First-principles data

DFT-r2SCAN run on half-Heusler NiYSb finished: a = 6.330 Å [expt.: a = 6.312 Å (diffraction)]
r²SCAN+rVV10 run on KI (space group Fm3̄m) finished: highest Γ-point phonon frequency including LO-TO splitting = 143 cm^-1, LO phonon frequency at Γ = 143 cm^-1 [expt.: zone-centre LO phonon = 141 cm⁻¹ (rock salt)]